Calculated properties

At the PET-OMAD-S (machine-learned potential) level, AgInTe2 (R3m, rhombohedral) shows an average volume per atom of 33.3 Å³/atom. Measurements on AgInTe2 (I-42d) find a volume of 33.02 Å³/atom (diffraction).